Computed values

rVV10 run on Ge2H6O2S in Cmcm finished: volume = 13.7 Å³/atom
r2SCAN run on Na₂Li₂TiS₂O₂ in C2/m finished: volume = 13.8 Å³/atom
PET-OMat-S (machine-learned potential) run on VCuTe₂ in P2₁/m finished: volume = 23.1 Å³/atom
PBEsol run on ordered Cd₀.₂Hg₀.₆Mg₀.₂Se in C222₁ finished: volume = 28.3 Å³/atom
r²SCAN-L run on Mg₆PbO₈ in Fm-3m finished: volume = 10.6 Å³/atom
PET-OMat-S (machine-learned potential) run on Mo₄Au₃O₁₂ in Im-3, -1% (001) biaxial strain finished: volume = 12.4 Å³/atom
PBEsol run on FeBi₂ in I4/mcm, spin-parallel state finished: volume = 22.2 Å³/atom
HSE06 run on InGa3Al3As7 in R3m, -0.75% biaxial strain in the (0001) plane finished: volume = 23.4 Å³/atom
MACE-MPA-0 (machine-learned potential) run on GdKS₂ in R-3m finished: volume = 26.9 Å³/atom; vs observed: volume = 26.20 Å³/atom (303 K, diffraction)
r2SCAN run on ordered HgGe₀.₅Si₀.₅As₂ in P1 finished: volume = 25.2 Å³/atom
PBEsol run on Mn₂Fe₃GaS₈ in R-3m finished: volume = 15.8 Å³/atom
Stillinger-Weber (force field) run on Hg₃Zn₄Te₇ in R3m finished: volume = 30.5 Å³/atom
rev-vdW-DF2 run on PbO in F-43m finished: volume = 22.2 Å³/atom; vs observed: PbO (P4/nmm): volume = 19.64 Å³/atom (diffraction)
r2SCAN run on ordered Mg₀.₂₅Zn₀.₇₅Se in P-43m finished: volume = 23.5 Å³/atom
r2SCAN run on TiNb₃Co₇Cu in R3m finished: volume = 12.4 Å³/atom
r2SCAN run on ScTe₂ in Immm, uniaxial [010] strain of +1% finished: volume = 27.7 Å³/atom